First-principles data

Calculations on the L21 Co2NbAl(1 1 0) surface with r2SCAN+rVV10 yield a WF of 4.53 eV. With r²SCAN, we obtain for the (0 2 1) facet of orthorhombic Mn2ZnN (manganese zinc nitride) in #63 a WF of 3.76 eV. With r²SCAN, we obtain for the rhombohedral intermetallic NdTh(01-12) surface in #166 a WF of 3.50 eV. Calculations on the (0 0 1) facet of monoclinic Hf2Ti2C3 (hafnium titanium carbide) in #12 with r²SCAN yield a WF of 3.34 eV. Calculations on the C15 ZrMo2(2 1 1) surface with r²SCAN yield a WF of 3.79 eV. With r²SCAN, we obtain for the orthorhombic Cu2SnSe2S(3 1 0) surface in #36 a WF of 5.18 eV. With r²SCAN, we obtain for the orthorhombic intermetallic Fe3Zn5(1 1 1) surface in #65 a WF of 4.42 eV. With r²SCAN, we obtain for the (0 1 0) facet of orthorhombic RbInTe (rubidium indium telluride) in #63 a WF of 1.91 eV. With r²SCAN, we obtain for the orthorhombic intermetallic La2AgAuCd(1 2 0) surface in #65 a WF of 3.38 eV. Measurements on V3Si (A15 (beta-tungsten structure), Pm-3n) find a work function of 4.4 eV ((001) face, previous measurement quoted). With r²SCAN, we obtain for the cubic V3Si(1 1 1) surface a WF of 3.94 eV. With r²SCAN, we obtain for the (100) surface of Ti4As3 in I-43d a WF of 4.17 eV. With r²SCAN, we obtain for the (100) surface of Co5O8 in F-43m a WF of 5.69 eV.